* CuB2O4 (I-42d): r2SCAN average volume per atom 8.8 Å^3/atom [measured: volume = 8.82 Å³/atom (diffraction)]
* Ta2AlC MAX phase (P63/mmc, #194): r²SCAN+D4 average volume per atom 14.2 Å^3/atom
* CdSiO3 (P21/c): vdW-DF-cx average volume per atom 12.8 Å^3/atom [measured: volume = 12.62 Å³/atom (293 K, diffraction)]
* orthorhombic KClO4: PBEsol average volume per atom 15.2 Å^3/atom [measured: volume = 14.80 Å³/atom (120 K, diffraction)]
* hexagonal FeGe: AM05 average volume per atom 13.7 Å^3/atom [measured: FeGe (P213): volume = 12.89 Å³/atom (diffraction)]
* LiI (Fm-3m): SCAN average volume per atom 27.0 Å^3/atom [measured: volume = 27.00 Å³/atom (diffraction)]
* T′-Nd2CuO4: vdW-DF3-opt2 average volume per atom 13.6 Å^3/atom [measured: volume = 13.57 Å³/atom (293 K, diffraction)]
* monoclinic Li2CO3: HSE06+D3 average volume per atom 9.3 Å^3/atom [measured: volume = 9.73 Å³/atom (diffraction)]
* B20 PtAl: r²SCANh average volume per atom 14.4 Å^3/atom
* LuAu2 (I4/mmm, #139): r²SCAN+D3 average volume per atom 19.4 Å^3/atom
* Cs2CdGe3Se8 (P212121, #19): optB86b-vdW average volume per atom 30.9 Å^3/atom [measured: volume = 31.10 Å³/atom (293 K, diffraction)]
* SrGeO3 (Pm-3m): vdW-DF-cx average volume per atom 11.1 Å^3/atom [measured: SrGeO3 (C2/c): volume = 15.91 Å³/atom (293 K, diffraction)]
* Na5Al3F14 (P4/mnc, #128): r²SCAN0 average volume per atom 11.2 Å^3/atom [measured: volume = 11.63 Å³/atom (diffraction)]
* LiSn2As2 (R-3m, #166): vdW-DF-cx average volume per atom 23.1 Å^3/atom
* orthorhombic PdS2 (Pbca): r2SCAN average volume per atom 20.1 Å^3/atom [measured: volume = 18.99 Å³/atom (diffraction)]
* Ta3N5 (Cmcm, #63): rev-vdW-DF2 average volume per atom 12.9 Å^3/atom [measured: volume = 12.82 Å³/atom (diffraction)]
* Na2ZnSn2S6 (Fdd2, #43): revPBE average volume per atom 28.1 Å^3/atom [measured: volume = 25.28 Å³/atom (293 K, diffraction)]
* Mg2Si (Fm-3m, #225): vdW-DF2 average volume per atom 21.9 Å^3/atom [measured: volume = 21.22 Å³/atom (diffraction)]
* cubic Laves phase LuAl2: LAK average volume per atom 19.3 Å^3/atom
* brucite Mg(OH)2 (P-3m1, #164): r2SCAN average volume per atom 8.0 Å^3/atom [measured: volume = 8.20 Å³/atom (diffraction)]
* nickelphosphide (Ni3P): vdW-DF-cx average volume per atom 10.7 Å^3/atom [measured: volume = 10.98 Å³/atom (diffraction)]
* RbTi2(PO4)3 (R-3c): r²SCAN+D3 average volume per atom 13.1 Å^3/atom [measured: volume = 12.97 Å³/atom (295 K, diffraction)]
* CdI2-type SnSe2: OFR2 average volume per atom 26.4 Å^3/atom [measured: volume = 25.74 Å³/atom (diffraction)]
* alpha-Al2O3 (R-3c, #167): r2SCAN average volume per atom 8.5 Å^3/atom [measured: volume = 8.48 Å³/atom (diffraction)]